Q: What does DFT-r2SCAN give for ZrTiN2 (P4/mmm) (1 + 1 superlattice)?
A: The ρ0 × λ (∥ c) is 6.352 10⁻¹⁶ Ω m².

Task: estimate the EAM (force field) result for AgCuTi2 (P3m1).
Answer: softest optical mode frequency at q = 0 (negative if unstable) 65.23 cm^-1

Q: What does PET-MAD-S 1.6 (machine-learned potential) give for Ta2VN3 (P-6m2)?
A: The second-order elastic constant C44 is 219.3 GPa, the Hill-averaged Poisson ratio is 0.188, the longitudinal wave speed cL in a polycrystal is 7.016 km/s, the S-wave velocity of the polycrystalline material is 4.350 km/s and the Debye temperature derived from elastic moduli is 660.0 K.

Task: estimate the DFT-PBEsol result for Nowotny–Juza ZnLiP (remark: without LO-TO splitting).
Answer: highest phonon wavenumber at q = 0 (without LO–TO splitting) 385 cm^-1
As measured, ZnLiP (F-43m) has a highest zone-centre phonon of 363 cm⁻¹ (Raman scattering).

Q: What does PET-MAD-S 1.6+D3(BJ) (machine-learned potential) give for half-Heusler PtHfGe (uniaxial strain ∥ [001]: +1.6%)?
A: The V/N is 18.9 Å³ per atom.

Q: What does LDA (VWN) give for HfZr2C3 (P-3m1) (in the unit cell of Zr2TiC3)?
A: The mean density of states in a window of roughly ±0.2 eV centred on EF is 0.142 states/eV per atom.

Q: What does GW (G0W0 from PBE) give for AlBAs2 (P-4m2)?
A: The theoretical minimum direct band gap is 1.326 eV.

Q: What does DFT-r2SCAN give for Al2MoV3N2 (P3m1)?
A: The enthalpy of formation is -0.73 eV/atom.